Simulation summary

Calculations on Al2O3 [R3m] (+1.5% biaxial strain in the (0001) plane) with PBEsol yield a min. optical phonon freq. at Γ (imag. as negative) of 220.5 1/cm.
With SevenNet-l3i5+D3(BJ) (machine-learned potential), we obtain for TiHfY2O7 [Cm] a min. optical phonon freq. at Γ (imag. as negative) of 82.67 1/cm.
With PET-OMat-S (machine-learned potential), we obtain for BVC2 [P3m1] a min. optical phonon freq. at Γ (imag. as negative) of -78.85 1/cm.
Calculations on TiS [P63/mmc] (+2.25% biaxial strain in the (0001) plane, other dimensions held) with LDA yield a min. optical phonon freq. at Γ (imag. as negative) of 246.6 1/cm.
With PBE+D3(BJ), we obtain for 2H-SnS2 [P-3m1] (+1% uniaxial strain along [1-100]) a min. optical phonon freq. at Γ (imag. as negative) of 195.0 1/cm.
Calculations on Pd5Hf [F-43m] with SevenNet-0 (machine-learned potential) yield a min. optical phonon freq. at Γ (imag. as negative) of -61.00 1/cm.
With PBEsol, we obtain for 15R-carborundum [R3m] ((0001)-plane biaxial strain: +1.2%) a min. optical phonon freq. at Γ (imag. as negative) of 161.6 1/cm, a one-third of the trace of the high-frequency dielectric tensor of 7.255, a mean long-wavelength refractive index of 2.694 and an optical birefringence (extraordinary minus ordinary) of 0.031. In the lab, SiC (15-layer polytype, R3m) shows a size of the birefringence of 0.0474 (doped, at 584 nm, interference fringes in a prism). In the lab, unstrained SiC (15R, R3m) shows an electronic permittivity of 6.52 (in the basal plane, 300 K) and a refractive index of 2.65 (in the basal plane).
With PBEsol, we obtain for AlGaP2 [P-4m2] (uniaxial strain ε = +3% along [100]) a min. optical phonon freq. at Γ (imag. as negative) of 118.9 1/cm.
Calculations on TiZrN2 [P4/mmm] ([001] axis strained by +3%, remaining dimensions unchanged) with PET-MAD-S 1.6 (machine-learned potential) yield a min. optical phonon freq. at Γ (imag. as negative) of 167.7 1/cm.
Calculations on Sn6Cu2Pd3Co [P-3m1] with MACE-MPA-0 (machine-learned potential) yield a min. optical phonon freq. at Γ (imag. as negative) of 43.45 1/cm.
Calculations on Mg2PCl [R3m] with PBEsol yield a min. optical phonon freq. at Γ (imag. as negative) of 67.63 1/cm.
Calculations on Na2CuSbI6 [P4/m] with PET-MAD-S 1.6 (machine-learned potential) yield a min. optical phonon freq. at Γ (imag. as negative) of -74.55 1/cm.
Calculations on Ge3SiO8 [Cmmm] with PBEsol yield a min. optical phonon freq. at Γ (imag. as negative) of 167.5 1/cm, a one-third of the trace of the high-frequency dielectric tensor of 4.130 and a mean long-wavelength refractive index of 2.032.
Calculations on ZnHgSTe [Pmm2] ((001)-plane biaxial strain: +0.8%) with PET-OMat-S+D3(BJ) (machine-learned potential) yield a min. optical phonon freq. at Γ (imag. as negative) of 29.64 1/cm.
Calculations on a 2D sheet of tungsten(IV) sulfide (WS2) (uniaxially strained in-plane by +2%, normal to a shortest lattice vector) with PBE yield a min. optical phonon freq. at Γ (imag. as negative) of 283.6 1/cm.
With PBE, we obtain for rock-salt LaAs [Fm-3m] (+4.5% biaxial strain in the (001) plane) a min. optical phonon freq. at Γ (imag. as negative) of 70.91 1/cm.
Calculations on TiBiO3 [R-3c] with MACE-MPA-0 (machine-learned potential) yield a min. optical phonon freq. at Γ (imag. as negative) of -144.5 1/cm.
Calculations on Hg2SSe [P3m1] (biaxially strained by -2.25% in the (0001) plane, cell otherwise fixed) with PET-OMat-S (machine-learned potential) yield a min. optical phonon freq. at Γ (imag. as negative) of 22.07 1/cm.
Calculations on cubic trilithium bismuthide with revPBE yield a min. optical phonon freq. at Γ (imag. as negative) of 149.2 1/cm.
With LDA, we obtain for Pb2SnSe3 [Immm] a min. optical phonon freq. at Γ (imag. as negative) of 37.54 1/cm.
Calculations on cubic perovskite MoBaO3 [Pm-3m] (external pressure of 6 GPa) with PET-MAD-S 1.6 (machine-learned potential) yield a min. optical phonon freq. at Γ (imag. as negative) of 155.9 1/cm.
With vdW-DF-C09, we obtain for SbBP2 [P3m1] a min. optical phonon freq. at Γ (imag. as negative) of 72.59 1/cm.
With Stillinger-Weber (force field), we obtain for ZnCdSeTe [Pmm2] (biaxially strained by +2% in the (001) plane, cell otherwise fixed) a min. optical phonon freq. at Γ (imag. as negative) of 96.04 1/cm.
With SevenNet-0 (machine-learned potential), we obtain for Al2CoIr [P4/mmm] a min. optical phonon freq. at Γ (imag. as negative) of 111.8 1/cm.
With MACE-MPA-0 (machine-learned potential), we obtain for Sn2Hg2SeTe3 [P4/mmm] a min. optical phonon freq. at Γ (imag. as negative) of -70.20 1/cm.
Calculations on TaTiMo2 [P2/m] with PET-MAD-S 1.6 (machine-learned potential) yield a min. optical phonon freq. at Γ (imag. as negative) of 125.2 1/cm.
Calculations on LaLi4Rb [P6/mmm] (uniaxial strain ε = -2% along [0001]) with PBEsol (remark: doubtful) yield a min. optical phonon freq. at Γ (imag. as negative) of 41.84 1/cm.
With PET-OMAD-S (machine-learned potential), we obtain for GaInSeTe [P4/mmm] a min. optical phonon freq. at Γ (imag. as negative) of -70.78 1/cm.
With PBE, we obtain for AlYN2 [R-3m] (with the lattice vectors of ScAlN2) a min. optical phonon freq. at Γ (imag. as negative) of 218.8 1/cm.
With r²SCAN, we obtain for LaHgAl3 [I4mm] a min. optical phonon freq. at Γ (imag. as negative) of 50.81 1/cm.
Calculations on AlGa5N6 [R3] with PET-OMat-S (machine-learned potential) yield a min. optical phonon freq. at Γ (imag. as negative) of 148.3 1/cm.
Calculations on CuAu-type copper indium selenide (biaxially strained by +2% in the (001) plane, cell otherwise fixed) with PBEsol yield a min. optical phonon freq. at Γ (imag. as negative) of 55.03 1/cm.